[DFT (PBEsol)] Cs2NaAlH6 in Fm-3m: volume per atom = 15 Å^3/atom
[PET-OMat-S (machine-learned potential)] FeAl in Imma, no. 74, pressurized to 6 GPa: volume per atom = 12 Å^3/atom; vs experiment: FeAl (Pm-3m) at ambient pressure: volume = 12.32 Å³/atom (diffraction)
[r2SCAN meta-GGA] Sr₂AsCl in R3̄m, no. 166: volume per atom = 31 Å^3/atom
[HSE06 hybrid DFT] Ag2In2SeS3 in C2: volume per atom = 26 Å^3/atom